Simulation summary

Q: What does DFT-LDA give for PtRh<sub>2</sub>Ru<sub>3</sub> (P3m1, trigonal) (under biaxial strain of -3% in the (0001) plane)?
A: The cell volume per atom is 13.0 Å³ per atom.

Q: What does HSE06@PBE give for Na3Cl2I (P-3m1) (+2.4% biaxial strain in the (0001) plane)?
A: The calculated band gap is 3.98 eV.

Q: What does GFN1-xTB (tight binding) give for Al<sub>2</sub>As<sub>4</sub>Ga<sub>3</sub>Sb (R3m, rhombohedral) (+1.6% biaxial strain in (0001), no Poisson relaxation)?
A: The E<sub>strained</sub> − E<sub>unstrained</sub> is 5.177 meV/atom and the average in-plane stress (tensile positive) is 2.080 GPa.

Task: estimate the PBE+D3(BJ) result for HfS<sub>2</sub> (hafnium(IV) sulfide) (P-3m1, trigonal) (keeping the PtS<sub>2</sub> lattice) (remark: without LO-TO splitting).
Answer: highest Γ-point phonon frequency 417 cm-1
Experiment gives unstrained HfS2 (1T, P-3m1) a highest zone-centre phonon of 337.4 cm⁻¹ (single crystal, 300 K, Raman scattering).

Q: What does PET-OMat-S (machine-learned potential) give for IrO<sub>3</sub>Ti (R3c, rhombohedral) (at p = 5 GPa)?
A: The cell volume per atom is 10.7 Å³ per atom.

Task: estimate the DFT-LDA result for a nanosheet of TaS<sub>2</sub> (tantalum disulphide) (under an in-plane biaxial strain of -2%).
Answer: electronic DOS in a window of about ±0.2 eV centered on the Fermi energy 0.743 states/eV per atom

Task: estimate the PBE+D3(BJ) result for GeS<sub>3</sub>SeZr (P3m1, trigonal).
Answer: calculated band gap 0.00 eV

Q: What does DFT-LDA give for Mg2CdHg2Se5 (I-4m2)?
A: The θ<sub>D</sub> from the mean sound velocity is 179.9 K.

Task: estimate the WC result for CuMgNi (P3m1, trigonal).
Answer: electronic DOS in a window of about ±0.2 eV centered on the Fermi energy 0.606 states/eV per atom

Q: What does RPBE give for Mg2TiGeO6 (R3)?
A: The cell volume per atom is 10.8 Å³ per atom.

Task: estimate the GGA-PBEsol result for GaIn<sub>3</sub>P<sub>4</sub> (P-43m, cubic) (ε_[111] = -3%, uniaxial).
Answer: lattice parameter along the a axis 5.738 Å, mass density 4.735 g/cm3, mean NN distance 2.421 Å, minimum distance from Ga to its nearest neighbors 2.352 Å, largest Ga–ligand distance in the first coordination shell 2.382 Å and average strain perpendicular to the loading direction 0.717 %

Q: What does GGA-PBEsol give for O<sub>6</sub>Pb<sub>2</sub>SnTi (Pmm2, orthorhombic)?
A: The lattice parameter along the a axis is 3.998 Å, the unit-cell edge length b is 7.935 Å, the lattice parameter c is 4.146 Å, the mass density is 8.548 g/cm3, the mean NN distance is 2.048 Å and the minimum distance from O to its nearest neighbors is 1.775 Å.

Q: What does DFT-LDA give for CdZnTe2 (P3m1) (remark: without LO-TO splitting)?
A: The highest Γ-point phonon frequency is 187 cm-1.

Task: estimate the GGA-PBE result for NbMnP (Pnma) (-3% uniaxial strain along [010], other dimensions held).
Answer: net magnetization 0.36 Bohr magnetons per atom

Q: What does GFN1-xTB (tight binding) give for w-BN (P63mc) (+2% biaxial strain in the (0001) plane)?
A: The cell volume per atom is 6.1 Å³ per atom.
Experimentally, unstrained BN (F-43m) has a volume of 5.91 Å³/atom (diffraction).

Task: estimate the MACE-MPA-0 (machine-learned potential) result for YZnNi4 (Cmmm).
Answer: frequency of the lowest Γ-point optical mode (negative values denote imaginary frequencies) 95.15 cm-1

Task: estimate the PBE+D3(BJ) result for GaIn<sub>3</sub>SSe<sub>3</sub> (P3m1, trigonal).
Answer: lattice parameter along the a axis 3.926 Å, lattice parameter c 16.33 Å, mass density 5.205 g/cm3, mean NN distance 2.585 Å, minimum distance from Se to its nearest neighbors 2.525 Å and largest Se–ligand distance in the first coordination shell 2.638 Å

Q: What does GW (G₀W₀@PBE) give for alpha-quartz SiO2 (P3221) (at 6 GPa)?
A: The calculated band gap is 9.22 eV.
As measured, SiO2 (quartz, P3121) at ambient pressure has a band gap of 9.0 eV (approximate).

Task: estimate the DFT-LDA result for a nanosheet of Mo<sub>2</sub>SSe<sub>3</sub> (uniaxial Δa/a<sub>0</sub> = +0.8%, with a the shortest lattice vector).
Answer: calculated direct band gap 1.623 eV

Task: estimate the PET-MAD-S 1.6 (machine-learned potential) result for ZnGeSe2 (R-3m).
Answer: stiffness matrix element C44 32.30 GPa, Hill-averaged Poisson ratio 0.296, longitudinal acoustic velocity (polycrystalline average) 4.377 km/s, polycrystalline shear wave velocity 2.358 km/s and θ<sub>D</sub> from the mean sound velocity 286.2 K

Task: estimate the GGA-PBE result for a nanosheet of NbSSe.
Answer: mean NN distance 2.526 Å, z<sub>max</sub> − z<sub>min</sub> of the atomic positions 3.232 Å, lattice parameter along the a axis 3.413 Å and average of the 6 shortest interatomic distances from the Nb site 2.550 Å

Task: estimate the GGA-PBEsol result for rutile TiO2 (P42/mnm) (-1% uniaxial strain along [001]).
Answer: E<sub>strained</sub> − E<sub>unstrained</sub> 1.293 meV/atom and uniaxial stress (tension positive) -3.945 GPa

Task: estimate the GGA-PBEsol result for WMo (Cmme).
Answer: electronic DOS in a window of about ±0.2 eV centered on the Fermi energy 0.549 states/eV per atom

Q: What does GGA-PBE give for Ag2CuSn (Pm) (+1.6% uniaxial strain along [010])?
A: The lattice parameter along the a axis is 5.971 Å, the unit-cell edge length b is 4.757 Å, the lattice parameter c is 10.12 Å, the mass density is 9.192 g/cm3, the mean NN distance is 2.831 Å and the minimum distance from Ag to its nearest neighbors is 2.785 Å.

Q: What does GGA-PBEsol give for C<sub>2</sub>PbSi (P3m1, trigonal)?
A: The stiffness matrix element C33 is 363.1 GPa and the stiffness matrix element C44 is 70.87 GPa.

Task: estimate the r²SCAN result for dyscrasite (Ag<sub>3</sub>Sb) (Pmm2, orthorhombic) (ε_[001] = -2%, uniaxial).
Answer: electronic DOS in a window of about ±0.2 eV centered on the Fermi energy 0.282 states/eV per atom, average v<sub>F</sub> 9.444 10⁵ m/s, E<sub>strained</sub> − E<sub>unstrained</sub> 1.133 meV/atom and uniaxial stress (tension positive) -0.855 GPa

Task: estimate the MACE-MPA-0 (machine-learned potential) result for PtNi3GeSi3 (Pm) (remark: without LO-TO splitting).
Answer: highest Γ-point phonon frequency 362 cm-1

Q: What does PBE+U give for MnS (manganese monosulfide) (R-3m, rhombohedral)?
A: The highest spin magnetic moment among all atomic sites is 4.493 Bohr magnetons.
As measured, MnS (α, Fm-3m) has an ordered moment of 5 μB (for Mn, 4.2 K).

Q: What does r²SCAN give for CGe<sub>2</sub>Si (P-4m2, tetragonal) (under biaxial strain of -2% in the (001) plane)?
A: The electronic DOS in a window of about ±0.2 eV centered on the Fermi energy is 0.058 states/eV per atom.

Q: What does GGA-PBE give for GaAl2As3 (Cmcm) (at 6 GPa)?
A: The cell volume per atom is 21.1 Å³ per atom.

Task: estimate the GGA-PBE result for La<sub>3</sub>O<sub>6</sub>Sc (R-3, rhombohedral).
Answer: lattice parameter along the a axis 10.04 Å, lattice parameter c 11.51 Å, mass density 5.532 g/cm3, mean NN distance 2.235 Å, minimum distance from La to its nearest neighbors 2.385 Å and largest La–ligand distance in the first coordination shell 2.514 Å

Task: estimate the GGA-PBEsol result for Ag2In2SeTe3 (C2).
Answer: minimum distance from Te to its nearest neighbors 2.733 Å and largest Te–ligand distance in the first coordination shell 2.805 Å